| Formula | Space group | System | Functional | Remark | Result | experiment |
|---|---|---|---|---|---|---|
| Th2SbTe | Fm-3m | - | r²SCAN+rVV10 | - | E<sub>f</sub> -1.14 eV atom⁻¹ | - |
| Cu2Hf2O5 | P-1 | - | r2SCAN meta-GGA | - | atomic volume 11.8 Å³/atom | - |
| TiBaO | P2 | - | r2SCAN meta-GGA | the magnetic order is undecided | total magnetic moment per atom 0.04 μ_B/atom | - |
| Ti3O5 | C2 | - | r²SCAN+U | - | calculated minimum direct energy gap 0.53 eV | Ti3O5 (C2/m): band gap 0.14 eV |
| NiCs<sub>2</sub>F<sub>6</sub> | Fm-3m | - | r²SCAN+U | - | atomic volume 19.5 Å³/atom | - |
| MoYb<sub>2</sub>N<sub>4</sub> | Fd-3m | - | r2SCAN meta-GGA | - | atomic volume 13.6 Å³/atom | - |
| CrB<sub>2</sub>C<sub>2</sub> | Pnnm | (010) face | r2SCAN meta-GGA | - | surface energy σ 1.56 J/m2 | - |
| Sn2B2O7 | C2/m | - | r2SCAN meta-GGA | - | E<sub>f</sub> -2.08 eV atom⁻¹ | - |
| Sb2O5 | C2/c | - | r²SCAN+rVV10 | - | atomic volume 11.4 Å³/atom | volume 11.37 Å³/atom (diffraction) |
| IrAu<sub>3</sub>OF<sub>4</sub> | P-1 | - | r2SCAN meta-GGA | - | highest magnetic moment on any atom 0.31 μB; saturation magnetisation μ_0M_s 0.01 T; spin polarization ratio at the Fermi energy (absolute value) 1 % | - |
| C<sub>16</sub>TeS<sub>2</sub> | P-1 | (001) face | r²SCAN+rVV10 | - | work function Φ 3.75 eV | - |
| WMo2N3 | C2/m | - | r2SCAN meta-GGA | - | density 10.54 g/cc; energy above the convex hull of competing phases 14 meV per atom; cohesive energy (E<sub>coh</sub>) 6.12 eV atom⁻¹; density of states at the Fermi level 0.22 per eV per atom | - |
| MnRh2O5H | P-6m2 | transition: Néel | HSE06 fit to orders | - | paramagnetic Curie temperature θ<sub>p</sub> by energy-mapping analysis with HSE06 -1418 K | - |
| NiMnTiHfSi<sub>2</sub> | P2<sub>1</sub>/m | - | r²SCAN+rVV10 | - | highest magnetic moment on any atom 2.83 μB; saturation magnetisation μ_0M_s 0.00 T; spin polarization ratio at the Fermi energy (absolute value) 0.00 %; FM stabilisation energy against the most favourable competing order -69 meV per magnetic atom | - |
| Ca3Sb | I-4 | - | r2SCAN meta-GGA | - | highest magnetic moment on any atom 0.12 μB; saturation magnetisation μ_0M_s 0.00 T; spin polarization ratio at the Fermi energy (absolute value) 0.00 % | - |
| TiLaSbS<sub>6</sub> | P2<sub>1</sub>/m | - | r²SCAN+rVV10 | - | atomic volume 21.6 Å³/atom | - |
| MnLi<sub>3</sub>O<sub>2</sub>F<sub>2</sub> | Cc | - | HSE06 hybrid DFT | - | mean altermagnetic spin-splitting energy calculated with the HSE06 hybrid functional 0.334 eV | - |
| γs-FeLi<sub>2</sub>SiO<sub>4</sub> | - | - | r²SCAN+U | - | E<sub>f</sub> -2.49 eV atom⁻¹ | - |
| Sc<sub>4</sub>BN<sub>5</sub> | P2<sub>1</sub> | - | r2SCAN meta-GGA | - | E<sub>f</sub> -1.98 eV atom⁻¹ | - |
| NbCo<sub>2</sub>Si | Fm-3m | - | r2SCAN meta-GGA | - | highest magnetic moment on any atom 1.41 μB; saturation magnetisation μ_0M_s 0.68 T; spin polarization ratio at the Fermi energy (absolute value) 80 %; FM stabilisation energy against the most favourable competing order 79 meV per magnetic atom | - |
| VTi<sub>2</sub>TeSe<sub>4</sub> | P-1 | - | r²SCAN+rVV10 | - | E<sub>f</sub> -1.14 eV atom⁻¹ | - |
| AlFe<sub>2</sub>Mn<sub>2</sub>B<sub>4</sub> | Immm | (010) face | r2SCAN meta-GGA | - | work function Φ 4.05 eV | - |
| InCoRh<sub>2</sub> | Fm-3m | - | r2SCAN meta-GGA | - | cohesive energy (E<sub>coh</sub>) 4.67 eV atom⁻¹ | - |
| hollandite-type MnO<sub>2</sub> | - | double counting: following, kelvin: 600 | r²SCAN+DMFT at 600 K, paramagnetic | - | paramagnetic DMFT band gap 2.1 eV; max. long-lived local moment m<sub>z</sub> (DMFT, PM phase) 2.89 μB; largest instantaneous local magnetic moment along one axis from DMFT 3.09 μB | MnO2 (α, I4/m): band gap 1.3 eV |
| HoOCl | R-3m | orbitals: Cl Ho O | r²SCAN+rVV10 | 4f levels left out | calculated ΔE (lowest direct gap − fundamental gap, free-standing 1L) 0.36 eV; depth of the highest occupied state below the vacuum level in an isolated layer 8.35 eV; work function difference ΔΦ between the two faces of a free-standing layer 0.00 eV; calculated bulk-to-monolayer band-gap widening 0.10 eV; exfoliation energy 13.4 meV Å⁻² | - |
| MoCuO<sub>4</sub> | Pnma | - | r²SCAN+U+rVV10 | - | total magnetic moment per atom 0.00 μ_B/atom | - |
| Sn<sub>3</sub>Pd<sub>13</sub>Ni<sub>4</sub> | P4mm | - | r2SCAN meta-GGA | the magnetic order is undecided | highest magnetic moment on any atom 0.90 μB; saturation magnetisation μ_0M_s 0.15 T; spin polarization ratio at the Fermi energy (absolute value) 41 %; FM stabilisation energy against the most favourable competing order 0.0 meV per magnetic atom | - |
| orthorhombic FeGaO3 | Pna21 | - | HSE06 hybrid DFT | - | E<sub>f</sub> -1.85 eV atom⁻¹ | - |
| PtAs<sub>2</sub> | R-3m | - | r²SCAN+rVV10 | - | calculated bandgap 0.00 eV | PtAs2 (Pa-3): band gap 0.5 eV (ceramic, thermal gap, approximate, resistivity vs temperature) |
| Mo<sub>2</sub>TeS<sub>7</sub> | P1 | - | HSE06 hybrid DFT | - | calculated minimum direct energy gap 1.82 eV; calculated E<sub>g</sub>^SOC 1.74 eV | - |
| HfCu<sub>3</sub>O<sub>5</sub> | P-1 | - | r2SCAN meta-GGA | - | atomic volume 10.8 Å³/atom | - |
| MoMg<sub>3</sub>N<sub>4</sub> | P-62m | - | r2SCAN meta-GGA | the magnetic order is undecided | highest magnetic moment on any atom 0.08 μB; saturation magnetisation μ_0M_s 0.01 T; spin polarization ratio at the Fermi energy (absolute value) 73 % | - |